Q: What does PBE+D3 give for argyrodite (Ag8GeS6)?
A: The calculated least direct gap is 0.55 eV.
Experimentally, it has a band gap of 1.39 eV (single crystal, photocurrent quantum yield spectra).

Task: estimate the r2SCAN meta-GGA result for hexagonal perovskite Ba5Nb4O15.
Answer: lattice constant a 5.812 Å and lattice constant c 11.826 Å
As measured, it has a = 5.788, c = 11.778 Å (5H).

Q: What does LAK give for Li(H2SeO3)(HSeO3) (lithium trihydrogen selenite) [Pc]?
A: The volume is 11.0 Å³ per atom.
Experiment gives it a volume of 10.77 Å³/atom (diffraction).

Q: What does MS2 give for ZnCr2O4 [Fd-3m]?
A: The calculated band gap is 2.83 eV.

Task: estimate the revPBE result for TmZn [Pm-3m].
Answer: volume 22.4 Å³ per atom
As measured, it has a volume of 21.70 Å³/atom (diffraction).

Task: estimate the r²SCAN+D3 result for CuSO4 [Pnma] (remark: in its own antiferromagnetic order).
Answer: net moment 0.00 μB per atom

Q: What does PBEsol with its own U and V give for 1T-PtS2 [P-3m1] (on the r2SCAN+rVV10 structure)?
A: The calculated band gap is 0.56 eV.
In experiments on PtS2 (P-3m1), the band gap is 0.7 eV (powder, quoted from Hulliger).

Q: What does r2SCAN meta-GGA give for L12 ZrRh3 [Pm-3m]?
A: The isotropic shear modulus is 120 GPa, the isotropic Young's modulus is 307 GPa, the elastic constant C11 is 344 GPa, the elastic constant C12 is 172 GPa, the elastic constant C13 is 172 GPa and the elastic constant C33 is 344 GPa.

Task: estimate the B3LYP result for pyrite-type PtSb2 [Pa-3].
Answer: bulk modulus 97 GPa

Q: What does r²SCAN+D3 give for CuAu-type NbIr?
A: The volume is 15.6 Å³ per atom.
In experiments on it, the volume is 15.65 Å³/atom (diffraction).

Q: What does BLYP give for alpha-titanium?
A: The longitudinal speed of sound is 6.02 km/s, the transverse speed of sound is 3.08 km/s and the Debye temperature is 393 K.
Experimentally, Ti (P63/mmc) has a longitudinal speed of sound of 6170 m/s (293 K), a transverse speed of sound of 3.12 km/s (commercially pure) and a Debye temperature of 420 K (α, calorimetric).

Q: What does r2SCAN meta-GGA give for scheelite-type calcium molybdenum oxide [I41/a] (after r2SCAN+rVV10 structural relaxation)?
A: The electronic permittivity is 3.80.